First-principles data

Calculations on C1 In1 Zr3 in Pm-3m with PBEsol yield a Drude ħω_p (rms average over x, y and z) of 3.215 eV, a direction-averaged resistivity scaling figure of merit (ρ0λ) of 18.56 10⁻¹⁶ Ω m², a Poisson's ratio (Voigt–Reuss–Hill average) of 0.260, a speed of sound (longitudinal, polycrystalline) of 5.938 km s⁻¹, a transverse sound velocity vt of the polycrystalline aggregate of 3.382 km s⁻¹ and an elastic Debye temperature θD of 422.8 K.

With r²SCAN, we obtain for Ag2 Ba1 Ga3 in P6/mmm a Drude ħω_p (rms average over x, y and z) of 5.941 eV, a Drude plasma frequency for light polarized in the basal plane of 5.894 eV, a free-carrier plasma energy in the c direction of 6.035 eV, a direction-averaged resistivity scaling figure of merit (ρ0λ) of 13.22 10⁻¹⁶ Ω m², an ab-plane ρ × λ of 13.22 10⁻¹⁶ Ω m² and a ρ0 × λ (∥ c) of 13.23 10⁻¹⁶ Ω m².

Calculations on Al5 Ti1 in C2/m with PBEsol (remark: doubtful) yield a Drude ħω_p (rms average over x, y and z) of 5.139 eV.

With PBEsol, we obtain for ordered Ge0.5SiSn0.5C in P3m1 (remark: doubtful) a Drude ħω_p (rms average over x, y and z) of 3.362 eV, a Drude plasma frequency for light polarized in the basal plane of 3.737 eV and a free-carrier plasma energy in the c direction of 2.443 eV.

Calculations on Al1 La1 Si1 in P63/mmc (on the lattice of LaGaAl) with PBEsol yield a Drude ħω_p (rms average over x, y and z) of 2.307 eV, a Drude plasma frequency for light polarized in the basal plane of 2.512 eV, a direction-averaged resistivity scaling figure of merit (ρ0λ) of 43.36 10⁻¹⁶ Ω m², an ab-plane ρ × λ of 37.74 10⁻¹⁶ Ω m² and a ρ0 × λ (∥ c) of 61.80 10⁻¹⁶ Ω m². Measurements on unstrained Al1 La1 Si1 (I41md) find a plasma energy of 1.49 eV (single crystal, 295 K, infrared reflectivity).

With r²SCAN, we obtain for Ge1 Hf2 in I4/mcm (+3% uniaxial strain along [100]) a Drude ħω_p (rms average over x, y and z) of 3.659 eV, a direction-averaged resistivity scaling figure of merit (ρ0λ) of 20.37 10⁻¹⁶ Ω m², a strain-induced change in total energy of 11.90 meV/atom and a σ (uniaxial, tension positive) of 6.531 GPa.

Calculations on Cd5Ag in P-6m2 (on the lattice of Au5Ag) with r²SCAN yield a Drude ħω_p (rms average over x, y and z) of 7.710 eV, a Drude plasma frequency for light polarized in the basal plane of 7.212 eV, a free-carrier plasma energy in the c direction of 8.620 eV, a direction-averaged resistivity scaling figure of merit (ρ0λ) of 11.70 10⁻¹⁶ Ω m², an ab-plane ρ × λ of 12.38 10⁻¹⁶ Ω m² and a ρ0 × λ (∥ c) of 10.54 10⁻¹⁶ Ω m².

Calculations on Ag1 Al1 Zr2 in Pmmm with PBEsol (remark: doubtful) yield a Drude ħω_p (rms average over x, y and z) of 5.143 eV.

With r²SCAN, we obtain for Ag1 Al4 Cu1 in P3m1 a Drude ħω_p (rms average over x, y and z) of 8.127 eV, a Drude plasma frequency for light polarized in the basal plane of 7.986 eV, a free-carrier plasma energy in the c direction of 8.403 eV, a direction-averaged resistivity scaling figure of merit (ρ0λ) of 9.077 10⁻¹⁶ Ω m², an ab-plane ρ × λ of 9.136 10⁻¹⁶ Ω m² and a ρ0 × λ (∥ c) of 8.960 10⁻¹⁶ Ω m².

Calculations on Ag1 Al1 Ca1 La1 in P4mm (on the lattice of CaMgLaAg) with PBEsol yield a Drude ħω_p (rms average over x, y and z) of 2.590 eV, a Drude plasma frequency for light polarized in the basal plane of 2.944 eV, a free-carrier plasma energy in the c direction of 1.671 eV, a direction-averaged resistivity scaling figure of merit (ρ0λ) of 25.78 10⁻¹⁶ Ω m², an ab-plane ρ × λ of 19.95 10⁻¹⁶ Ω m² and a ρ0 × λ (∥ c) of 62.10 10⁻¹⁶ Ω m².

Calculations on ZrAlSe in P4/nmm with PBEsol yield a Drude ħω_p (rms average over x, y and z) of 4.115 eV, a Drude plasma frequency for light polarized in the basal plane of 4.780 eV, a free-carrier plasma energy in the c direction of 2.259 eV, a direction-averaged resistivity scaling figure of merit (ρ0λ) of 17.90 10⁻¹⁶ Ω m², an ab-plane ρ × λ of 14.54 10⁻¹⁶ Ω m² and a ρ0 × λ (∥ c) of 33.27 10⁻¹⁶ Ω m².

With PBEsol, we obtain for Cd2 La1 in Fd-3m a Drude ħω_p (rms average over x, y and z) of 3.825 eV, a direction-averaged resistivity scaling figure of merit (ρ0λ) of 17.15 10⁻¹⁶ Ω m², a Poisson's ratio (Voigt–Reuss–Hill average) of 0.305, a speed of sound (longitudinal, polycrystalline) of 3.428 km s⁻¹, a transverse sound velocity vt of the polycrystalline aggregate of 1.815 km s⁻¹ and an elastic Debye temperature θD of 206.8 K.